DFT results

When hawleyite (CdS) (+0.75% uniaxial strain along [111]) is calculated with GGA-PBE (remark: without LO-TO splitting), the highest zone-center phonon frequency is 217 cm⁻¹. In experiments on CdS (F-43m), the highest zone-centre phonon is 246 cm⁻¹ (film, 4.1 nm, 100 K, in situ resonant Raman).

We ran PET-OMat-S (machine-learned potential) on CsTlSn2Cl6 (P4/mmm) and found that its volume is 35.3 Å³ per atom.

We ran DFT-LDA on CdF₂ (P4₂/mnm) and found that its formation energy is -2.28 eV per atom. Measurements on CdF2 (Fm-3m) find a formation enthalpy of -700 kJ/mol (298 K, thermochemical tables).

We ran GGA-PBEsol on AgNiPBr (R3m) and found that its lattice constant a is 3.319 Å, its lattice constant c is 22.32 Å, its density is 6.490 g/cm³ and its mean distance to the nearest neighbour is 2.359 Å.

We ran HSE on MoZrCrN₃ (P3m1) (remark: not the ground state) and found that its net magnetic moment is 0.00 μB per atom.

When NaNi₂AgF₇ (C2/c) is calculated with PBE+U, the net magnetic moment is 0.09 μB per atom.

When ordered Sc₀.₅Al₀.₅N (R-3m) is calculated with GW (G0W0 from PBE), the calculated band gap is 1.96 eV.

We ran GGA-PBE on CuZnH₄ (Cmmm) and found that its density is 4.089 g/cm³, its mean distance to the nearest neighbour is 1.723 Å, its lattice constant a is 6.505 Å, its lattice constant b is 6.740 Å, its lattice constant c is 2.463 Å and its mean distance from the Cu site to its 6 nearest neighbours is 1.802 Å.

We ran GGA-PBE on β-Si3N4 (P63/m) (+1.6% biaxial strain in the (0001) plane, other dimensions held) and found that its calculated smallest direct gap is 4.545 eV. In the lab, unstrained Si3N4 (cubic spinel, Fd-3m) shows a band gap of 4.8 eV (powder, soft X-ray absorption and emission spectroscopy).

When C40 TaSi₂ (P6₂22) is calculated with r²SCAN, the density of states within about 0.2 eV of the Fermi level is 0.330 states/eV per atom, the shear modulus (Hill average) is 157.0 GPa, the Young's modulus (Hill average) is 371.8 GPa, the energy relative to the P6422 structure is 0.00 meV/atom, the Poisson's ratio (Hill average) is 0.184 and the longitudinal speed of sound in a polycrystal is 6.673 km/s. In the lab, TaSi2 (P6222) shows a shear modulus of 151 GPa (295 K, resonant ultrasound spectroscopy), a Young's modulus of 359 GPa (295 K, resonant ultrasound spectroscopy) and a Poisson's ratio of 0.19 (295 K, resonant ultrasound spectroscopy).

When ZrSi5N8 (I-4) (on the lattice of GeSi5N8) is calculated with GGA-PBEsol, the mean distance to the nearest neighbour is 1.728 Å and the mean distance from the Zr site to its 4 nearest neighbours is 1.961 Å.

When vacancy-ordered double perovskite Cs₂HfCl₆ (+3% biaxial strain in the (110) plane) is calculated with GGA-PBEsol (remark: doubtful), the hole mass (harmonic mean over directions) is 1.971 m_e.

We ran PET-OMAD-S (machine-learned potential) on NbWHf2Ge8 (Pmmm) and found that its shear modulus (Hill average) is 85.89 GPa and its Young's modulus (Hill average) is 213.0 GPa.

We ran r²SCAN on a two-dimensional (2D) nanosheet of Ga₆TeSe₂S₃ (+0.8% uniaxial strain along a shortest lattice vector) (remark: doubtful) and found that its ionization potential is 6.24 eV.

We ran DFT-LDA on awaruite (Ni₃Fe) (+1% uniaxial strain along [001], other dimensions held) (remark: doubtful) and found that its density of states within about 0.2 eV of the Fermi level is 0.829 states/eV per atom.

When Pd (Fm-3m) (-0.5% uniaxial strain along [111]) is calculated with GGA-PBE, the volume is 15.3 Å³ per atom. Measurements on unstrained Pd (Fm-3m) find a volume of 14.71 Å³/atom (diffraction).

We ran MACE-MPA-0 (machine-learned potential) on TaNb3P4 (Pmm2) and found that its volume is 15.5 Å³ per atom.

When SnSi₄C₃Ge₂ (P3m1) (at 2.5 GPa) is calculated with GFN1-xTB (tight binding), the volume is 15.7 Å³ per atom.

We ran GGA-PBEsol on Ca₂SO (P4/mmm) and found that its elastic Debye temperature is 535.0 K.

We ran GGA-PBE on Rb₃NbO₈ (I-42m) (-1% biaxial strain in the (100) plane) and found that its volume is 17.5 Å³ per atom.

When PdSn4 (Ccce) is calculated with PET-OMat-S (machine-learned potential), the volume is 24.9 Å³ per atom. As measured, it has a volume of 23.55 Å³/atom (diffraction).

We ran GGA-PBE on layered LiCoO2 (R-3m) (remark: doubtful) and found that its static dielectric constant is 17.3.

We ran GGA-PBEsol on Sr₂LaNbO₆ (Pmm2) and found that its mean electron effective mass is 0.55 electron masses.

We ran optB88-vdW on MgZnS2 (P4/mmm) (remark: doubtful) and found that its density of states within about 0.2 eV of the Fermi level is 0.048 states/eV per atom.

We ran DFT-LDA on TaMoN₂Br₂ (P-6m2) and found that its density of states within about 0.2 eV of the Fermi level is 0.778 states/eV per atom.

When HgGa₂Te₄ (I-4) is calculated with PET-OMat-S (machine-learned potential), the shear modulus (Hill average) is 15.33 GPa, the Young's modulus (Hill average) is 38.32 GPa, the elastic constant C11 is 38.43 GPa, the elastic constant C12 is 16.57 GPa, the elastic constant C13 is 20.39 GPa and the elastic constant C33 is 38.97 GPa.

We ran MACE-MPA-0 (machine-learned potential) on Ir₂Si (P6₃/mmc) (at 10 GPa) and found that its volume is 13.4 Å³ per atom.

We ran r²SCAN on Au2CuInSn4 (Pmn21) (at 0.5 GPa) and found that its lattice constant a is 4.453 Å, its lattice constant b is 10.83 Å, its lattice constant c is 7.758 Å, its density is 9.292 g/cm³ and its mean distance to the nearest neighbour is 2.744 Å.

We ran rVV10 on PbGeSe₂ (P-6m2) and found that its density of states within about 0.2 eV of the Fermi level is 0.181 states/eV per atom.

We ran DFT-LDA on IrAsS (Pmn21) and found that its mean electron effective mass is 0.55 electron masses.

We ran WC on AuAg₃In (R3m) (remark: doubtful) and found that its density of states within about 0.2 eV of the Fermi level is 0.325 states/eV per atom.

When rutile MgF2 (P42/mnm) (-1.5% uniaxial strain along [100]) is calculated with GW (G0W0 from PBE), the calculated smallest direct gap is 11.41 eV. Measurements on unstrained MgF2 (P42/mnm) find a band gap of 12.0 eV.